When CaScSe2 (R-3m) is calculated with PBEsol, the lowest optical-branch frequency at the BZ center (negative for an imaginary mode) is 149.5 1/cm.
When a (1 1 0) slab of Cr4Rh4Ni5 (I4/m) (13.0 Å film) is calculated with r2SCAN, the total magnetic moment per atom is 0.91 μB per atom.
We ran HSE06 on TaV2Fe3 (P4/mmm) and found that its calculated band gap Eg is 0.00 eV.
When Cr2FeAl (F-43m) is calculated with mBEEF (remark: doubtful: it includes the strain energy of another functional's geometry), the ΔEf is -0.02 eV atom⁻¹.
We ran r2SCAN on a neutral Si monovacancy (site 4 of 10) in SnGe3Si10 (R3m) (42-atom cell) and found that its electronic DOS in a window of about ±0.4 eV centered on the Fermi energy is 0.134 states/eV per atom.
We ran PBEsol on Hf2Pt2AlBi (I-42d) and found that its calculated band gap Eg is 0.86 eV.
When As substituting for S (site 3 of 3) in SrAg2GeS3Se (P1) (1 in 12) is calculated with HSE06 (remark: doubtful: it includes the strain energy of another functional's geometry), the substitution energy E_sub is 1.89 eV.
We ran PBEsol on a (10-10) slab of MgCd2Se3 (P-3m1) (10.3 Å film) and found that its CBM depth below vacuum is 4.46 eV.
When the (010) surface of MgOsO4 (Cmmm) (9.7 Å film) is calculated with MS-B86bl, the work function is 5.66 eV.
When alpha-nickel molybdate (C2/m) is calculated with PBEsol+SOC, the largest atomic spin magnetic moment is 1.512 μB and the magnitude of the largest atomic orbital magnetic moment is 0.149 μB. Experiment gives it an ordered moment of 1.45 μB (for Ni, 1.5 K, neutron powder diffraction).
When Ge3Te4 (C2/m) is calculated with PBEsol (remark: without LO-TO splitting), the highest-frequency Γ mode without LO–TO splitting is 205 1/cm.
We ran PBEsol on a (10-10) slab of SrNiCu2Ga4 (R-3m) (5.9 Å film) and found that its work function is 4.03 eV.
We ran HSE06 on the (11-20) surface of SrPtPoO6 (P312) (10.8 Å film) and found that its calculated band gap Eg is 1.41 eV.
We ran PBEsol+DMFT on TiAu2 (I4/mmm) and found that its calculated band gap Eg is 0.00 eV.
When a (11-20) slab of CaAuSb (P63mc) (4.6 Å film) is calculated with rVV10, the valence band maximum below the vacuum level is 3.89 eV.
We ran WC on a (1 0 0) slab of In5AsSb4 (I-4) (5.1 Å film) and found that its valence band maximum below the vacuum level is 4.36 eV.
We ran MS1 on SrZnO2 (Cmcm) (remark: doubtful) and found that its hole eff. mass (directional harmonic avg.) is 1.225 m0.
We ran r2SCAN on a substitutional Ti impurity at the Sc site (next to 6 Cl) in Sc7BCl12 (R-3) (1 in 14) (remark: doubtful: the cells may be in different spin or electronic states, so their differences needn't come from the stated change) and found that its substitution energy E_sub is 0.98 eV.
We ran r2SCAN on a neutral Ti-on-Ta antisite (next to 12 Co, 2 Ta and 2 Ti) in TiTa2NbCo8 (Pmm2) (24-atom cell, from the pure elements) (remark: doubtful) and found that its formation enthalpy is -0.38 eV.
We ran PBEsol on the (0001) surface of Hf2CuZn6 (P-3m1) (11.1 Å film) and found that its work function is 4.59 eV.
When the (010) surface of Al2BAs3 (Imm2) (11.4 Å film) is calculated with LAK (remark: doubtful: it includes the strain energy of another functional's geometry), the specific surface energy is 1.11 J/m².
We ran HSE06+D3(BJ) on neutral interstitial Se in SbSe (C2/m) (36-atom cell) and found that its calculated ε(lowest unoccupied) − ε(highest occupied) is 0.081 eV.
We ran PBEsol on Fe substituting for Ru in Ru2Co (P-3m1) (1 in 18) and found that its electronic DOS in a window of about ±0.4 eV centered on the Fermi energy is 1.320 states/eV per atom, its spin polarisation of the electronic states near the Fermi level is -4.89 % and its largest atomic spin magnetic moment is 1.934 μB.
When a (100) film of Mg2TaN3 (about 10 Å thick ({11-20} on the underlying hexagonal axes), with Cd for the outermost Mg) is calculated with HISS, the calculated direct band gap is 3.675 eV.
When a (1 1 1) slab of Zr2Ir6B (Fm-3m) (4.6 Å film) is calculated with PBEsol, the work function is 4.96 eV.
When a substitutional Na impurity at the Fe site in epsilon-iron monosilicide (1 in 16) is calculated with MS0, the M_tot per cell is 12.95 μB and the largest atomic spin magnetic moment is 1.594 μB.
When a substitutional Br impurity at the O site (site 2 of 4) in RbEuS2O8 (C2/c) (1 in 32) is calculated with PBEsol, the unit-cell parameter a is 13.90 Å, the b-axis length is 5.515 Å, the c-axis lattice parameter is 9.622 Å, the mean shortest interatomic distance from the doping site is 2.222 Å and the per-atom volume change ΔV/V0 is 5.571 %.
When a (1 0 1) slab of MgTaN2 (I41/amd) (11.5 Å film) is calculated with HSE06 (remark: doubtful: it includes the strain energy of another functional's geometry), the specific surface energy is 2.46 J/m².
When a (1 1 0) slab of Li2ZnSi (F-43m) (6.3 Å film) is calculated with LDA (remark: doubtful: it includes the strain energy of another functional's geometry), the specific surface energy is 1.02 J/m².
We ran HSE06 on a substitutional La impurity at the Sc site in B1 scandium monoselenide (1 in 16) and found that its electronic DOS in a window of about ±0.4 eV centered on the Fermi energy is 0.513 states/eV per atom.
When a neutral Zr monovacancy (next to 3 C and 2 O) in Zr8C4O3 (C2/m) (30-atom cell) is calculated with HSE06, the electronic DOS in a window of about ±0.4 eV centered on the Fermi energy is 0.239 states/eV per atom.
When a neutral Te-on-S antisite defect (site 1 of 3) in Ga4TeS3 (P3m1) (32-atom cell) is calculated with r2SCAN+D3(BJ), the average nearest-neighbor outward relaxation at the defect site is 0.109 Å and the maximum atomic displacement in the host lattice is 0.115 Å.